Calculated properties

According to SevenNet-0 (machine-learned potential), GaC2N [P2221] (remark: doubtful: it relaxed to a cell whose proportions differ from the given one's by over 8%) has a K_0 of 266 GPa.

At the r2SCAN meta-GGA level, Si4GeSn3 [P2] (-2% biaxial strain in the (001) plane) shows a cell length a of 5.749 angstrom, a unit-cell parameter b of 5.804 angstrom, a length of lattice vector c of 5.974 angstrom, a density ρ of 4.508 g/cc, an average nearest-neighbor distance ⟨d_NN⟩ of 2.468 angstrom and a shortest Sn–neighbor distance in the first coordination shell of 2.562 angstrom.

At the DFT (PBE) level, HfTi3NbN5 [R3m] shows a computed E_gap of 0.00 eV.

At the r2SCAN meta-GGA level, Li3Cu5O4 [C2] (on the lattice of In3Cu5O4) shows an average nearest-neighbor distance ⟨d_NN⟩ of 1.838 angstrom and a mean first-shell distance at the Li site of 2.254 angstrom.

At the PET-OMat-S (machine-learned potential) level, BaPbHf2O6 [No. 123] (at 5 GPa) shows an atomic volume of 14.2 Å³/atom.

At the r2SCAN meta-GGA level, KScTi2O6 [No. 123] (lattice fixed to that of KScHf2O6) shows a computed E_gap of 1.57 eV.

According to PET-OMat-S (machine-learned potential), ScTaSn2 [No. 31] has an atomic volume of 22.1 Å³/atom.

According to DFT (PBEsol), rutile (TiO2) (under biaxial strain of +2.4% in the (100) plane, other dimensions fixed) (remark: without LO-TO splitting) has a maximum zone-center phonon frequency (no LO-TO splitting) of 741 1/cm. Measurements on unstrained TiO2 (rutile, P42/mnm) find a highest zone-centre phonon of 826 cm⁻¹ (B2g, highest Raman-active mode).

According to PET-OMat-S (machine-learned potential), TaNbN2 [P-6] (remark: without LO-TO splitting) has a maximum zone-center phonon frequency (no LO-TO splitting) of 660 1/cm.

According to r2SCAN+rVV10, SiC [No. 187] (+2% uniaxial deformation along [1-100]) has an atomic volume of 14.2 Å³/atom. As measured, unstrained SiC (R3m) has a volume of 10.35 Å³/atom (diffraction).

According to PET-MAD-S 1.6 (machine-learned potential), CuGa5Se8 [No. 111] (-3.6% uniaxial deformation along [110]) has an E(ε) − E(0) of 8.773 meV per atom and a σ (uniaxial, tension positive) of -3.305 GPa.

At the r2SCAN meta-GGA level, Sn2ZrTiO6 [No. 160] shows a computed E_gap of 2.34 eV.

According to SevenNet-l3i5 (machine-learned potential), bcc Fe [No. 229] ((001) in-plane biaxial strain of -1.5%) has an atomic volume of 11.4 Å³/atom. In experiments on unstrained Fe (Im-3m), the volume is 11.73 Å³/atom (diffraction).

At the DFT-LDA level, Zn4TeSSe2 [No. 156] ((0001) in-plane biaxial strain of +2%) shows a directionally averaged hole effective mass (harmonic mean) of 0.263 m_0, an E(ε) − E(0) of 6.604 meV per atom and a mean in-plane stress σ_∥ (positive = tensile) of 2.593 GPa.

According to rigid-ion Morse (force field), cubic BaZrO3 [No. 221] ((110) in-plane biaxial strain of -1.6%) has an atomic volume of 14.5 Å³/atom. As measured, unstrained BaZrO3 (Pm-3m) has a volume of 14.73 Å³/atom (diffraction).

At the DFT (PBE) level, TiWO5 [No. 31] ((100) in-plane biaxial strain of +0.75%) shows a computed E_gap of 1.12 eV.

At the PET-MAD-S 1.6+D3(BJ) (machine-learned potential) level, GeSi2N4 [No. 9] (-0.8% uniaxial deformation along [010]) shows an atomic volume of 10.0 Å³/atom.

At the PET-MAD-S 1.6 (machine-learned potential) level, lime (CaO) ((001) in-plane biaxial strain of +2%) shows an E(ε) − E(0) of 7.717 meV per atom and a mean in-plane stress σ_∥ (positive = tensile) of 4.268 GPa.

At the DFT (PBE) level, Fe2Co2Pd3Ni [No. 10] ((001) in-plane biaxial strain of +1.6%) shows a longest Co–neighbour distance in the first coordination sphere of 2.714 angstrom and a lattice strain perpendicular to the (001) planes of -0.978 %.

At the WC level, a 2D sheet of W4Te3S5 (+1.5% equibiaxial in-plane strain) (remark: doubtful) shows a work function φ of 5.12 eV.

At the DFT (PBEsol) level, Ti3SnO8 [R-3] shows a directionally averaged hole effective mass (harmonic mean) of 0.750 m_0.

At the GLLB-SC level, perovskite CsCdF3 (uniaxial [001] strain of +3.6%, laterally clamped) (remark: doubtful) shows a directionally averaged hole effective mass (harmonic mean) of 0.781 m_0.

At the DFT (PBE) level, Ga2S2Se [No. 44] ((100) in-plane biaxial strain of -1.2%) shows an E(ε) − E(0) of 1.886 meV per atom and a mean in-plane stress σ_∥ (positive = tensile) of -0.834 GPa.

According to DFT (PBE), MnFeAs [P-62m] (+0.75% biaxial strain in the (10-10) plane) has a total magnetic moment per atom of 1.48 μB per atom.

According to r2SCAN meta-GGA, beta-Si3N4 (initially P63/m) has a computed direct band gap of 5.083 eV. As measured, Si3N4 (γ, spinel, Fd-3m) has a band gap of 5.05 eV.

According to DFT (PBE), TiCr2NbO8 [No. 65] (at 4 GPa) has a DOS within ~0.4 eV of E_F of 0.245 states/eV per atom, a spin polarization near the Fermi level of 99.13 % and a maximum local spin moment of 2.393 μB.

At the SCAN level, AlB2-type TiB2 [P6/mmm] (remark: doubtful: it includes the strain energy of another functional's geometry) shows a formation enthalpy of -1.09 eV per atom. In the lab, it shows a formation enthalpy of -328.5 kJ/mol (298 K, solute-solvent drop calorimetry).

At the HSE06@PBE level, Cs2TlGaCl3F3 [No. 160] shows a computed direct band gap of 2.649 eV.

According to r2SCAN meta-GGA, SnWS5 [C2] (+4.5% shear strain between [010] and [100]) (remark: doubtful: the cells may differ in a second way, such as a distortion that only some of them made, so their differences needn't come from the stated change) has a computed E_gap of 0.76 eV.

According to SevenNet-l3i5 (machine-learned potential), Mg5Zn2O7 [No. 71] has a G_VRH of 86.88 GPa, an isotropic Young's modulus in the Voigt–Reuss–Hill (VRH) scheme of 218.8 GPa, a VRH Poisson's ratio of 0.259, a longitudinal wave speed c_L in a polycrystal of 7.789 km/s, a speed of sound (shear waves, polycrystal) of 4.442 km/s and a Θ_D (elastic) of 686.5 K.

According to DFT (PBE), CrSb2 [No. 43] has a computed E_gap of 0.00 eV. In the lab, CrSb2 (Pnnm) shows a band gap of 0.16 eV (300 to 550 K, thermal gap, resistivity versus temperature).

At the PBE+U level, Cu2InAlO4 [No. 10] shows a computed E_gap of 1.19 eV.